Simulation summary

* MgCdZn2S4 (space group P3m1), (11-20) surface, 3.9 Å film: GGA-PBE electron affinity 3.13 eV
* ferroelectric LiTaO3 (space group R3c), neutral H interstitial, 40-atom cell: MS2 calculated widest gap near the Fermi level 3.641 eV, calculated gap between filled and empty levels 0.000 eV; vs measured: undoped LiTaO3 (R3c): band gap = 4.8 eV
* CdHgZnTe3 (space group Imm2), (100) surface, 9.0 Å film: LDA calculated smallest direct gap 1.136 eV
* PbCa₂F₆ (space group P3̄m1), (101̄0) surface plane, 10.3 Å thick layer: PBE0@PBE calculated band gap 6.78 eV
* BaZnPF (space group P4/nmm), (100) surface plane, 6.3 Å thick layer: RPBE (remark: doubtful: it includes the strain energy of another functional's geometry) surface energy 0.50 J/m2
* Fe₂TaVO₈ (space group Amm2): r²SCAN formation energy -2.24 eV/atom
* InGaN₂ (space group Pmc2₁), (010) surface plane, 17.5 Å thick layer: GGA-PBEsol electron affinity 4.69 eV
* tin monoxide (SnO) (space group Pmn2₁): r2SCAN+rVV10 (remark: doubtful) lattice constant c 3.998 Å
* InGa₂P₂As (space group Cm), (010) surface plane, 6.0 Å thick layer: r²SCAN electron affinity 4.70 eV
* MgSnO2 (space group P21/m), (010) surface, 7.1 Å film: GGA-PBEsol calculated band gap 1.72 eV
* magnesium germanium phosphide (MgGeP₂) (space group Pna2₁), Al dopant on a Ge site, 1 of 8 replaced: PW91 (remark: doubtful: it includes the strain energy of another functional's geometry) substitution energy -0.24 eV
* ScInAlN₃ (space group P3m1), neutral missing In atom, calculated in a cell of 24 atoms: GGA-PBE mean outward shift of the defect site's first shell of neighbours 0.097 Å, largest shift of a host atom 0.121 Å
* PdSeS (space group Pca2₁), (100) surface plane, 5.8 Å thick layer: HSE electron affinity 4.52 eV
* In₂GaSe₃, 2D sheet: GGA-PBEsol formation energy -0.48 eV/atom
* Cs2AgYF6 (space group Fm-3m), neutral Y vacancy, 40-atom cell: LDA mean outward shift of the defect site's first shell of neighbours 0.343 Å, largest shift of a host atom 0.343 Å
* HfNbSnS6 (space group P3m1), P substituting for S (site 5 of 6), 1 in 24: PBE+D3(BJ) lattice constant a 3.543 Å, lattice constant c 17.18 Å, mean distance from the doped site to its 3 nearest neighbours 2.483 Å, change in volume per atom -0.328 %
* Mg₄ZnO₅ (space group R3̄m), Ga dopant on a Zn site, 1 of 4 replaced: SevenNet-l3i5 (machine-learned potential) substitution energy 1.27 eV
* BaSrSi₄ (space group P2/m): GGA-PBEsol density of states within about 0.4 eV of the Fermi level 0.296 states/eV per atom
* tetragonal perovskite lead titanate, neutral missing O atom (next to 2 Ti), calculated in a cell of 30 atoms: GGA-PBEsol mean outward shift of the defect site's first shell of neighbours 0.123 Å, largest shift of a host atom 0.175 Å
* W2TeSe3 (space group P3m1): GW (G0W0 from LDA) (remark: doubtful) calculated band gap 0.99 eV
* WSeS (space group C2/m), neutral W vacancy (site 1 of 2), 24-atom cell, from the pure elements: rev-vdW-DF2 (remark: doubtful: it includes the strain energy of another functional's geometry) formation energy 4.96 eV
* Hf₂Mo₂CN (space group Cmmm): GGA-PBEsol density of states within about 0.2 eV of the Fermi level 0.594 states/eV per atom
* Ga₃Al₂Sb₅ (space group R3m): SevenNet-0 (machine-learned potential) volume 30.2 Å³/atom
* MgZn₂O₃ (space group P6₃mc), neutral missing Zn atom (site 1 of 2), 48-atom supercell, elemental reference states: GGA-PBEsol formation energy 5.70 eV
* gallium fluoride (GaF₃) (space group R3̄c), vanadium dopant on a Ga site, 1 of 8 replaced: PBE+U net spin moment of the cell 2 μB, largest spin moment on one atom 1.889 μB
* galena (lead sulfide), Te dopant on a S site, 1 of 16 replaced: GGA-PBE lattice constant a 6.052 Å, mean distance from the doped site to its 6 nearest neighbours 3.143 Å, change in volume per atom 1.947 %
* PbSi3C3Sn, neutral Sn-on-Pb antisite in a sheet, 32-atom cell: GGA-PBEsol (remark: doubtful) work function 4.21 eV
* HfTiSi₂ (space group P2₁/m), (010) surface plane, 7.4 Å thick layer: GGA-PBEsol (remark: doubtful: it includes the strain energy of another functional's geometry) surface energy 2.16 J/m2
* Be₄TeO₇ (space group F4̄3m), neutral missing Be atom, calculated in a cell of 48 atoms: GGA-PBE mean outward shift of the defect site's first shell of neighbours 0.095 Å, largest shift of a host atom 0.160 Å
* C15 CaAl2 (space group Fd-3m): GGA-PBE density of states within about 0.4 eV of the Fermi level 0.483 states/eV per atom
* ε-molybdenum trioxide: vdW-DF-C09 calculated smallest direct gap 2.780 eV; vs measured: MoO3 (orthorhombic alpha-MoO3, Pnma): smallest direct gap = 3.2 eV (nanostructure, diffuse reflectance spectroscopy)
* Li₂Cu₂SeTe (space group P4mm): r²SCAN lattice constant a 4.025 Å, lattice constant c 6.467 Å